First-principles data

Crystal  Symmetry  System  lab value  Functional  Remark  Result
Ga$_{8}$P$_{3}$As$_{2}$Sb$_{3}$  P3m1  neutral gallium vacancy defect (next to 4 P), 48-site supercell  -  r2SCAN  -  average outward movement of the atoms coordinating the defect site 0.015 angstrom; greatest distance moved by any host atom 0.138 angstrom
K$_{3}$ScH$_{5}$F  P1  -  -  HSE06  -  atomic volume 18.2 Å³ per atom
Hf$_{2}$Zr$_{2}$S$_{7}$Te  Pm  substitutional tantalum impurity at the zirconium site (next to 4 S and 2 Te), substitution level 1/4  -  rVV10  -  density of states N(E) averaged over approximately E$_{F}$ ± 0.4 eV 0.283 states/eV per atom
digallium pentatelluride  I4/m  substitutional chromium impurity at the tellurium site (4-fold site), substitution level 1/20  Ga2Te5 (I4/m): smallest direct gap = 1.36 eV (film, optical absorption corrected for scattering)  HSE06  -  computed widest band gap in the vicinity of the Fermi level 1.681 eV; computed gap between the highest occupied and lowest unoccupied levels 1.681 eV; total spin moment per cell 4 μ_B; largest local magnetic moment (spin contribution) 3.850 μ_B
Ba$_{2}$Pt$_{3}$Zn$_{6}$  P-62m  (10-10) face, 20.3 Å thick layer  -  HISS  doubtful: it includes the strain energy of another functional's geometry  surface energy 0.67 J/m2
CsLiPbSe$_{2}$  -  (001)-oriented film, ≈10-Å-thick layer with the outermost Cs substituted by Tl, indices in the ordered crystal's lattice basis  -  HSE12  -  computed band gap 1.78 eV
K$_{3}$LaF$_{6}$  C2/m  -  -  PBEsol  -  K$_{0}$ 28 GPa
CaPdCd  Pnma  -  -  HSEsol  -  computed band gap 0.00 eV
TaMoN  P4/nmm  (110) face, 6.5 Å thick layer  -  PBEsol  -  vacuum work function 3.90 eV
Pd$_{2}$P  P31m  neutral phosphorus vacancy defect (site 2 of 2), 27-site supercell  -  AM05  -  density of states N(E) averaged over approximately E$_{F}$ ± 0.4 eV 0.347 states/eV per atom
Cu2HfS2Se  C2/m  -  -  HSE06  -  atomic volume 20.3 Å³ per atom
manganese diantimonide  Pa-3  -  -  HSE06  -  magnetic moment 1.02 μB per atom